formula; space group; case; functional; remark; result; measured
MoSn3S8; R-3m, no. 166; Sb_Sn, 1 of 6 replaced; PET-OMat-S (machine-learned potential); -; substitution energy 0.3 eV; -
ordered ZnS0.5Se0.5; Pmc21, no. 26; (010) facet, 13.4 Å slab; PBEsol; -; calculated band gap 1.7 eV; -
CsRbTl2BrCl5; Imm2; -; MACE-MPA-0 (machine-learned potential); -; ΔEf -1.4 eV per atom; -
ZrTaTe4; P-3m1, no. 164; Sb_Ta, 1 of 4 replaced; PET-OMat-S (machine-learned potential); doubtful: it includes the strain energy of another functional's geometry; substitution energy 1.1 eV; -
beta-SrSi2; I41/amd, no. 141; -; PBEsol; -; density of states N(E) averaged over approximately EF ± 0.2 eV 0.293 states/eV per atom; -
WRuO4; Cmmm, no. 65; (010) facet, 3.4 Å slab; PBEsol; -; "mean nearest-neighbour (NN) spacing 1.932 Å; distance between the top and bottom atomic planes of the slab 2.589 Å; shortest nearest-neighbor distance 1.897 Å"; -
clausthalite (PbSe); -; (001) facet, 18.3 Å slab; PBEsol; -; specific surface energy 0.2 J/m²; -
CuPt-ordered Ga0.5Al0.5As; -; (11-20) facet, 10.0 Å slab; r2SCAN; -; conduction band minimum below the vacuum level 4.4 eV; -
Sr4Zr2SnPbO12; P4/m; -; PBE; -; volume per atom 14 Å3/atom; -
ScBi2SbTe6; -; 2D sheet; HSEsol; doubtful; ionisation energy 5.3 eV; -
cubic K2SiF6; Fm-3m, no. 225; (110) facet, 8.8 Å slab; HSE06@PBE; -; calculated band gap 8.8 eV; bulk K2SiF6 (Fm-3m): optical gap = 9.6 eV (powder, 7.3 K, exciton peak in synchrotron VUV luminescence excitation spectrum)
TiSn2S3Se3; R3, no. 146; 2D sheet, 3-layer; LDA; doubtful; work function Φ 6.3 eV; -
K2AgBiSb2; P-4m2; Ge substituting for Bi, 1 in 4; PET-OMAD-S (machine-learned potential); -; substitution energy -0.2 eV; -
CoNiB2; Amm2, no. 38; -; PBE; -; "cell parameter a 2.989 Å; cell parameter along the b axis 2.922 Å; c lattice constant 7.270 Å; calculated density 7.283 g/cm^3; mean nearest-neighbour (NN) spacing 1.944 Å; shortest nearest-neighbor distance 1.806 Å"; -
TaWMo3; Cm, no. 8; (010) facet, 4.5 Å slab; PET-OMat-S (machine-learned potential); -; specific surface energy 2.7 J/m²; -
PtPdSi2; P21/m, no. 11; -; SCAN; -; density of states N(E) averaged over approximately EF ± 0.4 eV 0.256 states/eV per atom; -